Calculated properties

[PET-OMAD-S (machine-learned potential)] ordered Sn0.4Si0.1Ge0.5 (#160), under 2 GPa pressure: volume per atom = 26.0 Å^3/atom
[r²SCAN] Cd1 Hg1 Se3 Zn1 (#156): volume per atom = 26.9 Å^3/atom
[PBEsol] EuSi2 (I4/mmm): volume per atom = 22.4 Å^3/atom [experimental value: EuSi2 (P6/mmm): volume 21.24 Å³/atom (diffraction)]
[r2SCAN+rVV10] Cl1 Cs2 Cu1 (#63): volume per atom = 40.2 Å^3/atom
[EAM (force field)] Au5Ag (P-6m2): volume per atom = 17.0 Å^3/atom
[MACE-MPA-0 (machine-learned potential)] Ag1 Cd1 O4 P1 (#82): volume per atom = 16.7 Å^3/atom
[r²SCAN] Sr2TeCl2 (P-3m1): volume per atom = 32.3 Å^3/atom
[HSE06] ordered Mg0.5Cd0.5Se0.5S0.5 (#25), -1.5% (001) biaxial strain: volume per atom = 20.0 Å^3/atom
[LDA] alpha-MgH2 (P42/mnm), at 1.5 GPa: volume per atom = 9.4 Å^3/atom [experimental value: MgH2 (P42/mnm) at ambient pressure: volume 10.27 Å³/atom (diffraction)]
[WC] Sr2AuP (R-3m) (remark: doubtful: it relaxed to a cell whose proportions differ from the given one's by over 8%): volume per atom = 29.3 Å^3/atom
[r²SCAN] La4 O9 Y2 (#156): volume per atom = 15.5 Å^3/atom
[r²SCAN] Li2 Si1 Zn1 (#216): volume per atom = 13.5 Å^3/atom [experimental value: Li2 Si1 Zn1 (P-3m1): volume 16.06 Å³/atom (diffraction)]